Simulation summary

Crystal, Space group, Case, Theory, Remark, Result, measured
Ga1 O1 P1 S3, "P1, No. 1", -, DD-r2SCANH, -, calculated smallest direct gap 5.046 eV, -
B4 Ga2 N3 P3, "C222, No. 21", -, TM, -, mean electron mass 0.25 electron masses, -
Ga2 La1 Mg1 Ni2, "P3̄m1, No. 164", -, MS-PBEl, -, density of states within about 0.2 eV of the Fermi level 0.597 states/eV per atom, -
Ge7 Si1 Sn4, "P3m1, No. 156", -, hybrid DFT (HSE06), -, calculated band gap 0.00 eV, -
C2 Hf1 Ta1, "Pmmn, No. 59", -, WC, -, density of states within about 0.2 eV of the Fermi level 0.273 states/eV per atom, -
Ag2TiF6, P-31m, -, AM05, -, mean electron mass 0.68 electron masses, -
Al1 In1 Se4 Zn1, "I4̄, No. 82", -, DFT (PBEsol), -, calculated band gap 1.40 eV, -
Mg4 Ni1 Zn3, "P4/mmm, No. 123", -, BEEF-vdW, -, density of states within about 0.2 eV of the Fermi level 0.367 states/eV per atom, -
CrIr3, Pm-3m, +3% uniaxial strain along [111], MACE-MPA-0 (machine-learned potential), -, lowest optical phonon at the zone centre (negative if imaginary) 83.83 cm⁻¹, -
Pt1 S3 Se1 Ti1, "P3m1, No. 156", -, optPBE-vdW, -, calculated band gap 0.00 eV, -
CsCl-type FeSi, -, "(110) biaxial strain, ε = +1%", TM, "doubtful: the average over energy may be far from the value at the Fermi level itself, and can even change the other way", density of states within about 0.2 eV of the Fermi level 0.287 states/eV per atom, -
Au1 Ga1 La1 Sr1, "F4̄3m, No. 216", cell parameters taken from CaLaAuGa, DFT (r2SCAN), -, mean distance to the nearest neighbour 3.214 Å; mean distance from the Sr site to its 8 nearest neighbours 3.214 Å, -
Cl3 Na1 Pb1, "Pm, No. 6", -, DFT (r2SCAN), without LO-TO splitting, top optical phonon 216 cm⁻¹, -
Cs1 Li1 S1, "P6̄m2, No. 187", -, PET-OMAD-S (machine-learned potential), without LO-TO splitting, top optical phonon 359 cm⁻¹, -
Ti2SiGe, Cmmm, -, rSCAN, -, density of states within about 0.2 eV of the Fermi level 0.538 states/eV per atom; mean Fermi velocity 3.577 10⁵ m/s, -
Hf1 S2 Te2 W1, "P3m1, No. 156", -, DFT-LDA, -, energy of formation -0.75 eV per atom, -
Au3 Cs1 Rb2 Sb2, "R3̄m, No. 166", -, DD-r2SCANH, -, calculated smallest direct gap 1.946 eV, -
Rb2AgBr3Cl, Amm2, -, DFT (PBEsol), -, bulk modulus 11 GPa, -
In3 Na3 S5 Se1, "P31m, No. 157", P = 2 GPa, DD-r2SCANH, -, calculated band gap 3.48 eV, -
Hf1 Se4 Sr2, "I4/mmm, No. 139", -, WC, -, volume 28.7 Å³ per atom, -
As2 C2 Ti3 Zr1, "P3m1, No. 156", cell parameters taken from Ti₃TaC₂As₂, PBEsol+SOC, -, density of states within about 0.2 eV of the Fermi level 0.640 states/eV per atom, -
Ga1 Li1 S1 Se1, "I2₁2₁2₁, No. 24", -, HSEsol, without LO-TO splitting, top optical phonon 375 cm⁻¹, -
Cs1 Li1 Mg1 S2, "I4̄m2, No. 119", -, PBEsol+D3(BJ), -, volume 22.9 Å³ per atom, -
I2 K1, "P1̄, No. 2", -, DFT (PBEsol), -, highest zone-centre vibration of the computed cell 165.5 cm⁻¹, -
As2 Ba1 Ir2, "I4/mmm, No. 139", -, rev-vdW-DF2, -, density of states within about 0.2 eV of the Fermi level 0.539 states/eV per atom; shear modulus (Hill average) 40.40 GPa; Young's modulus (Hill average) 105.5 GPa; elastic constant C11 181.4 GPa; elastic constant C12 79.38 GPa; elastic constant C13 59.18 GPa, -
Au2 Rh1 Sc1, "P4/mmm, No. 123", -, DFT (PBEsol), -, resistivity at 300 K 17.3 μΩ cm, -
Al2ZrN2, R-3m, -, HSE06+D3(BJ), -, calculated band gap 0.00 eV, -
C2 Sb1 Te1 Ti4, "P6̄m2, No. 187", -, DFT (r2SCAN), -, resistivity from phonons at 300 K (in the basal plane) 29.50 μΩ cm; resistivity from phonons at 300 K (along c) 49.05 μΩ cm; electron-phonon coupling constant λ 0.448; electrons' mean free path at 300 K 5.053 nm, -
D022 NbPd3, I4/mmm, -1.5% biaxial strain in the (110) plane, hybrid DFT (HSE06), -, volume 14.9 Å³ per atom, unstrained NbPd3 (I4/mmm): volume 14.90 Å³/atom (diffraction)
Ag2 Ca1 Te2, "P3̄m1, No. 164", -, DFT (r2SCAN), -, mean electron mass 0.15 electron masses, -
Ag3 Mg1, "Pmmm, No. 47", -, DFT (r2SCAN), -, electron-phonon coupling constant λ 0.209; electrons' mean free path at 300 K 27.62 nm, -
Rb1 Se2 Ta1, "P6̄m2, No. 187", -, DFT (PBEsol), -, calculated smallest direct gap 1.011 eV, -